DFT results

| Formula | Symmetry | System | Method | Remark | Ionization potential (IP) [eV] | experimental value |
|---|---|---|---|---|---|---|
| WS2 | P63/mmc | sheet, 2 layers | DFT (LDA) | - | 5.4 | WS2 (R3m): ionisation energy 5.74 eV (film, 1 layer) |
| ordered W0.5Mo0.5Se2 | Pmma | isolated sheet, 1-layer | r2SCAN+rVV10 | - | 5.5 | - |
| InAs | - | (110) film, about 11 Å thick, with Sb for the outermost As | DFT (PBE) | - | 4.2 | - |
| ferroelectric NbLiO3(11-20) surface | - | 7.8 Å slab | DFT (LDA) | - | 7.3 | - |
| HgPSe3 | C2/c | isolated sheet, 2-layer | PBE+D3(BJ) | - | 5.7 | - |
| HfTiO4 | P2/c | (001) surface, 5.0 Å film | DFT (PBE) | - | 6.0 | - |
| HP3-SiS2(110) surface | - | 13.3 Å slab | PBE0@PBE | - | 7.8 | - |
| ordered In0.5Ga0.5S0.5Se0.5 | - | neutral Ga vacancy (V_Ga) in a sheet, supercell of 36 atoms | HSEsol | doubtful | 6.1 | - |
| Ge-III(001) surface | - | H-passivated thin film, t = 9.0 Å | DFT (r2SCAN) | - | 5.3 | - |
| Zn4SSe2Te | P3m1 | (11-20) surface, 10.0 Å film | r2SCAN+rVV10 | - | 5.6 | - |
| SrS | - | (110)-oriented film, around 8 angstroms thick, outermost strontium swapped out for tin | SCAN | - | 5.4 | - |
| ordered Ga0.2Al0.8P(100) surface | I-4m2 | 5.8 Å slab | hybrid DFT (HSE06) | - | 6.0 | - |
| monoclinic HfO2 | P21/c | (010) surface, 7.7 Å film | DFT (PBEsol) | - | 3.7 | - |
| argutite (GeO2) | - | (100) facet, 11.1 Å slab | DFT (PBE) | - | 8.5 | - |
| monoclinic InGaO3 | C2/m | (100) surface, 12.7 Å film | r2SCANh | - | 7.5 | - |
| ordered Mg0.75Zn0.25O(11-20) surface | R-3m | 4.5 Å slab | r2SCAN+D4 | - | 4.5 | - |
| zinc-blende ZnS(110) surface | F-43m | 9.5 Å slab | DFT (LDA) | - | 6.3 | ionisation energy 7.5 eV ((110) face, photoemission) |
| SnZnS2 | R3m | isolated sheet, 2-layer | PBE0@PBE | doubtful | 6.5 | - |
| Pb3SSeTe(11-20) surface | P3m1 | 4.3 Å slab | DFT (PBEsol) | - | 4.7 | - |
| 1T-SnSSe | - | isolated sheet, 4-layer | r2SCAN+D3(BJ) | doubtful | 6.6 | - |
| MoTe4Br | P-1 | sheet, 1 layer | rVV10 | - | 5.3 | - |
| AgP2BiSe6 | R-3 | sheet, 1 layer | PBE0@PBE | doubtful: the k-mesh, or the interpolation on it, may be too coarse | 6.8 | - |
| ordered YSc0.5Al0.5N2(11-20) surface | R-3m | 4.9 Å slab | DFT (PBE) | - | 3.2 | - |
| tetragonal GaAgS2(110) surface | - | 8.2 Å slab | PBE+D3 | - | 6.0 | - |